Calculated properties

Crystal & Space group & Case & Method & Calculated smallest direct gap [eV] & observed \\
\hline
monoclinic ordered Ge$_{0.3}$Si$_{0.7}$ & Cm & -1.6% uniaxial strain along [010] & PBE & 0.595 & - \\
hexagonal In$_2$GaAlO$_6$ & P-6m2 & +1% biaxial strain in the (0001) plane & r²SCAN & 2.748 & - \\
hexagonal AlN (aluminum nitride) & P6$_3$/mmc & - & HSE06 & 3.879 & AlN (F-43m): smallest direct gap 5.93 eV (film, spectroscopic ellipsometry) \\
tetragonal Bi$_2$O$_2$Se (bismuth oxyselenide) & I4/mmm & - & WC & 1.414 & - \\